Computed values

At the vdW-DF-C09 level, HfSiC2 (P-4m2, no. 115) ((001) in-plane biaxial strain of +0.75%) shows a volume of 13.3 Å³/atom.
At the DFT (PBE) level, NaCl-type hafnium carbide shows a volume of 12.6 Å³/atom.
At the r2SCAN+D3(BJ) level, wurtzite gallium nitride shows a volume of 11.6 Å³/atom. As measured, it has a volume of 11.52 Å³/atom (diffraction).
According to DFT (PBEsol), delta′-NbN (P63/mmc) (+1.2% biaxial strain in the (0001) plane) has a resistivity times mean free path, ρλ (in the basal plane) of 22.55 10⁻¹⁶ Ω m², a resistivity times mean free path, ρλ (along c) of 15.01 10⁻¹⁶ Ω m², an energy relative to the unstrained cell of 6.894 meV/atom and a mean in-plane stress, positive in tension of 8.518 GPa.
According to AM05, molybdenum phosphide (P-6m2, no. 187) (pressurized to 2 GPa) has a resistivity times mean free path, ρλ (in the basal plane) of 12.35 10⁻¹⁶ Ω m² and a resistivity times mean free path, ρλ (along c) of 8.926 10⁻¹⁶ Ω m².
According to Tersoff (force field), zinc-blende Si0.5Ge0.5 (-2.4% biaxial strain in (001), no Poisson relaxation) has an energy relative to the unstrained cell of 16.19 meV/atom and a mean in-plane stress, positive in tension of -5.345 GPa.
According to vdW-DF-cx, delafossite copper indium oxide has a calculated smallest direct gap of 0.570 eV.
According to revPBE, VNbN2 (P-6m2) has a volume of 9.9 Å³/atom.
According to DFT (PBEsol), RuV2W (Fm-3m, no. 225) has a density of 11.78 g/cm³, a mean distance to the nearest neighbour of 2.606 Å, a lattice constant a of 6.019 Å and a mean distance from the V site to its 8 nearest neighbours of 2.606 Å.
At the PET-MAD-S 1.6 (machine-learned potential) level, RuVNbC (P-6m2, no. 187) shows an elastic constant C44 of 32.43 GPa, a Poisson's ratio (Hill average) of 0.359, a longitudinal speed of sound in a polycrystal of 6.232 km/s, a transverse speed of sound in a polycrystal of 2.919 km/s and an elastic Debye temperature of 420.7 K.
At the DFT (PBE) level, Al2SbP (P-4m2) shows a volume of 25.1 Å³/atom.
According to DFT (PBEsol), GaAlN2 (R-3m) has a calculated smallest direct gap of 2.483 eV.
At the PET-OMAD-S (machine-learned potential) level, WAs (I41md, no. 109) shows a shear modulus (Hill average) of 73.75 GPa, a Young's modulus (Hill average) of 198.3 GPa, an elastic constant C11 of 300.6 GPa, an elastic constant C12 of 206.2 GPa, an elastic constant C13 of 167.6 GPa and an elastic constant C33 of 248.6 GPa.
At the DFT (PBEsol) level, platinum (Fm-3m, no. 225) shows an electron-phonon coupling constant λ of 0.547 and an electrons' mean free path at 300 K of 5.823 nm. Experimentally, it has an electron–phonon coupling constant of 0.6 (empirical, from tunnelling, Tc and specific heat).
At the DFT (PBEsol) level, Ni2CaSi2 (I4/mmm, no. 139) (in the LaNi2Si2 lattice) shows a resistivity times mean free path, ρλ (along c) of 10.85 10⁻¹⁶ Ω m².
At the PBE+D3 level, InTe (Fm-3m) (-3% biaxial strain in the (111) plane) shows a density of states within about 0.2 eV of the Fermi level of 0.460 states/eV per atom, a mean Fermi velocity of 9.868 10⁵ m/s, a Drude plasma energy (mean over directions) of 6.725 eV, a Drude plasma energy (in the basal plane) of 6.641 eV, a Drude plasma energy (along c) of 6.890 eV and a resistivity times mean free path, ρλ (mean over directions) of 11.71 10⁻¹⁶ Ω m².